Within HSE06, huntite-type NdGa3B4O12 is found to have a density ρ of 4.99 g/cc and a formation energy ΔEcp relative to the most competing phases of 17 meV per atom. Within r2SCAN, InAuLi2 (#216) is found to have a volume of 17.0 A^3/atom. As measured, InAuLi2 (F-43m) has a volume of 16.90 Å³/atom (diffraction). Within r2SCAN, beta-CrHgO4 is found to have a r2SCAN-BTE κl ∥ a at 300 K of 2.05 W m-1 K-1, a κ_lat,b (300 K, BTE, r2SCAN) of 1.12 W m-1 K-1, a c-axis phonon thermal conductivity κph at T = 300 K (Boltzmann transport equation, r²SCAN meta-GGA) of 1.28 W m-1 K-1, a MFP below which phonons contribute 50% of κ_lat at 300 K (r²SCAN, BTE) of 4.0 nm, an isotope-pure κph at T = 300 K, averaged over directions (BTE, r2SCAN) of 1.48 W m-1 K-1 and a fractional four-phonon contribution to the inverse lifetime of heat-carrying phonons at 300 K from Boltzmann transport theory at the r2SCAN level of 26.1 %. HgS (P63mc) (temperature: 300) was studied in Boltzmann equation in PET-MAD, on a structure that the potential relaxed and DFT didn't, where its mean frequency-normalised phonon linewidth at 300 K from MLIP-based Boltzmann transport equals 11.32 %. PbSr2O4 (#64) was studied in HSE06, where its magnetization M equals 0.00 μ_B/atom. Within r²SCAN with independent particles and HSE06's gap, at long wavelengths, LiNbO3-type TaLiO3 (gap: HSE06, wavelength: 589, thickness: 500) is found to have a static refractive index in the independent-particle approximation of 2.08 and a Δn(ω→0) in the IPA of 0.022. Measurements on it find a refractive index of 2.1834 (single crystal, at 600 nm) and a size of the birefringence of 0.002 (stoichiometric composition). Within r2SCAN, a (211) slab of Cr2TeO6 (#136) is found to have an E_surf of 1.43 J m⁻². Al2CaO4 (#11) was studied in r2SCAN, where its lattice thermal conductivity along the most conductive direction at 300 K (r2SCAN) equals 21.61 W m-1 K-1.